DFT-PBE gives Mg1 Mn6 Sn6 [P6/mmm] a computed E_gap of 0.00 eV.
revTPSS gives Au1 Cr1 O2 [C2/m] a magnetic moment per atom of 0.00 μB per atom.
PBE+U predicts that NiTa2O6 [P42/mnm] has a lattice parameter along the a axis of 4.778 Å and a c lattice constant of 9.181 Å. In the lab, NiTa2O6 (P42/mnm) shows a = 4.722, c = 9.15 Å (tri-rutile, powder, diffraction).
PET-OMat-S (machine-learned potential) predicts that Nb1 Zn2 Zr1 [Amm2] (remark: without LO-TO splitting) has a highest Γ-point phonon frequency of 248 1/cm.
DFT-PBEsol gives Ni3Ag2Cu3Pd4 [P3m1] (remark: doubtful) an electronic density of states near the Fermi level (within about 0.4 eV) of 0.886 states/eV per atom and a DOS spin polarization near EF of -53.91 %.
PET-OMat-S (machine-learned potential) gives Fe2 Ni9 Pt1 [P4/mmm] an E_form of -0.08 eV atom⁻¹.
Stillinger-Weber (force field) predicts that Hg5Se2Te3 [C2] (+3% biaxial strain in the (001) plane, other dimensions held) has a strain energy Es of 17.11 meV atom⁻¹ and a mean in-plane stress (negative in compression) of 2.763 GPa.
r2SCAN+rVV10 gives γ-GeTe [Pnma] (remark: doubtful: it includes the strain energy of another functional's geometry) a ΔE relative to the B1 phase of -4.93 meV atom⁻¹.
DFT-PBEsol predicts that Cd1 Ge1 O4 Zn1 [Imma] (in the unit cell of CdZnSnO₄) has a hole eff. mass (directional harmonic avg.) of 1.165 m₀.
PBE+D3 gives Ga1 In1 Se2 [R3m] (remark: without LO-TO splitting) a highest Γ-point phonon frequency of 265 1/cm.
DFT (LDA) gives CuAlTe2 [P3m1] a minimum optical phonon frequency ω_min at the Γ point (imaginary modes negative) of 34.00 1/cm.
DFT (LDA) predicts that Ge1 Se2 Sn1 [Pmc2₁] (biaxially strained by +1.5% in the (001) plane, cell otherwise fixed) has a computed direct gap Eg,dir of 0.812 eV.
MS2 predicts that C2 Si1 Ta1 [P6₃mc] has an electronic density of states near the Fermi level (within about 0.2 eV) of 0.349 states/eV per atom.
DFT-r2SCAN gives Al1 N5 Sc3 Y1 [R3m] (remark: doubtful: it includes the strain energy of another functional's geometry) an E_form of -1.92 eV atom⁻¹.
DFT (LDA) predicts that a 2D sheet of Bi1 I6 Sb1 (uniaxial strain εxx = +1%, x ∥ shortest lattice vector) has a computed direct gap Eg,dir of 2.422 eV.
optB88-vdW predicts that beta-In₂Se₃ (biaxially strained by +3% in the (0001) plane, cell otherwise fixed) (remark: doubtful) has an electronic density of states near the Fermi level (within about 0.2 eV) of 0.112 states/eV per atom.
DFT-PBEsol predicts that Fe3 Pt2 Re3 [Amm2] (uniaxial strain ∥ [001]: -3%) has a magnetic moment per atom of 0.41 μB per atom.
MS2 predicts that Ag1 Au3 Sn4 [Pmma] has an electronic density of states near the Fermi level (within about 0.4 eV) of 0.364 states/eV per atom.
DFT (LDA) predicts that O3 Ti1 V1 [R3c] (remark: not the ground state) has an electronic density of states near the Fermi level (within about 0.2 eV) of 0.540 states/eV per atom, a DOS spin polarization near EF of 57.78 % and a largest single-site spin moment (m_max) of 0.850 Bohr magnetons.
PET-OMAD-S (machine-learned potential) gives TaP [I41md] (-4.5% uniaxial strain along [100]) (remark: without LO-TO splitting) a highest Γ-point phonon frequency of 402 1/cm. Measurements on unstrained TaP (non-centrosymmetric body-centred tetragonal (NbAs type), I41md) find a highest zone-centre phonon of 410.9 cm⁻¹ (single crystal, 300 K, polarized micro-Raman).
DFT-PBE gives hexagonal CrTe (ε_biax = +2% in the (0001) plane) (remark: not the ground state) a magnetic moment per atom of 0.00 μB per atom. When unstrained CrTe (hexagonal pyrrhotite structure, P63/mmc) is measured, the saturation moment per atom is 1.2 μB (0 K).
PBE+D3(BJ) gives Cl2 V1 [C2/m] (ε_biax = -3% in the (001) plane) a lattice parameter along the a axis of 5.651 Å, a unit cell dimension b of 3.473 Å, a c lattice constant of 5.962 Å, a density ρ of 3.461 g cm⁻³, a mean distance to the closest neighbouring atom of 2.430 Å and a shortest V–X distance (X in the first shell) of 2.430 Å. When unstrained Cl2 V1 (hexagonal, P-3m1) is measured, the density is 3.09 g/cm³.
SevenNet-0 (machine-learned potential) predicts that Co2 Fe1 [C2/m] (ε_biax = -1.5% in the (001) plane) has a strain energy Es of 1.392 meV atom⁻¹ and a mean in-plane stress (negative in compression) of -1.426 GPa.
DFT-PBE predicts that Al2 Cu4 Ni1 [R3m] (ε_biax = +0.75% in the (0001) plane) has a strain perpendicular to the (0001) plane of -0.492 %.
DFT-PBE predicts that Ba1 O2 Zr1 [R3m] (uniaxial strain ∥ [0001]: -1%) has a lattice parameter along the a axis of 3.750 Å, a c lattice constant of 20.54 Å, a density ρ of 5.189 g cm⁻³, a mean distance to the closest neighbouring atom of 2.181 Å, a shortest Ba–X distance (X in the first shell) of 2.627 Å and a longest Ba bond length in the first coordination shell of 2.627 Å.
DFT-r2SCAN predicts that MgZrO3 [Pm-3m] has a cell volume per atom of 13.6 Å3/atom.
GFN1-xTB (tight binding) predicts that Al1 In1 P2 [P3m1] has an incompressibility of 69 GPa.
DFT-PBEsol gives As1 F6 Na1 [Fm3̄m] (in the unit cell of NaSbF₆) a mean distance to the closest neighbouring atom of 1.857 Å and an average distance from the As site to its 6 nearest neighbors of 1.774 Å.
DFT-PBEsol predicts that C8 Si5 Ta3 [P4̄] (remark: doubtful: it includes the strain energy of another functional's geometry) has an E_form of 0.14 eV atom⁻¹.
DFT-PBE gives C2 Hf1 Si1 [P3m1] (ε_biax = -0.5% in the (112̄0) plane) a lattice parameter along the a axis of 3.323 Å, a c lattice constant of 10.98 Å, a density ρ of 7.261 g cm⁻³, a mean distance to the closest neighbouring atom of 1.978 Å, a shortest C–X distance (X in the first shell) of 1.853 Å and a longest C bond length in the first coordination shell of 2.226 Å.
DFT-r2SCAN predicts that Na2SiO3 [Cmc21] has an E_form of -2.60 eV atom⁻¹. Experimentally, Na2SiO3 (Cmc21) has a formation enthalpy of -372.06 kcal/mol (298 K, crystalline, from the elements).
GLLB-SC gives vacancy-ordered double perovskite Cs₂PtCl₆ [Fm3̄m] a hole eff. mass (directional harmonic avg.) of 4.509 m₀.